Computed values

## Mg2Pt5Sb in #55, Sn(Sb) center, substituted fraction x = 1/4
r2SCAN meta-GGA results
length of lattice vector a: 5.649 Å
b: 11.11 Å
cell parameter along the c axis: 4.054 Å
average distance from the dopant site to its 12 nearest neighbors: 2.855 Å
relative change in mean atomic volume: -0.230 %

## InAl3As3Sb in Amm2, neutral Al-on-As antisite (next to 3 Al and 1 In), 32-atom cell, from the pure elements
DFT-LDA results
remark: doubtful: it includes the strain energy of another functional's geometry
E_f: 2.88 eV

## Mg2AgGaS4 in #121
SevenNet-0 (machine-learned potential) results
atomic volume: 22.7 Å³ per atom

## Y2Pd3CuGa4 in #115, v(Pd)⁰ center (4-fold site), supercell size: 30 atoms, reference: pure elements
DFT (PBEsol) results
E_f: 1.45 eV

## Co2Ga2Sn in #164, (0001) surface, d_slab = 14.6 Å
r²SCAN+rVV10 results
workfunction: 4.88 eV

## wurtzite GaP in P63mc, Ni substituting for Ga, 1 in 18
HSEsol results
calculated maximum gap around the Fermi energy: 0.886 eV
lab value: GaP (P63mc): band gap = 2.19 eV (nanostructure, film, 10 K, photoluminescence excitation)

## LiCuIn2Se4 in #121, Cd(In) center, substituted fraction x = 1/8
r2SCAN meta-GGA results
length of lattice vector a: 5.867 Å
cell parameter along the c axis: 11.77 Å
average distance from the dopant site to its 4 nearest neighbors: 2.641 Å
relative change in mean atomic volume: 0.128 %

## orthorhombic dicobalt silicide
DFT (PBEsol) results
length of lattice vector a: 4.806 Å
b: 3.670 Å
cell parameter along the c axis: 6.974 Å
ρ: 7.882 g/cm^3
average nearest-neighbor distance ⟨d_NN⟩: 2.280 Å
average distance from Si to its 10 nearest neighbors: 2.376 Å
lab value: a = 4.906, b = 3.729, c = 7.09 Å (powder, Guinier X-ray diffraction, on the paper's own axes), density = 7.43 g/cm³ (orthorhombic)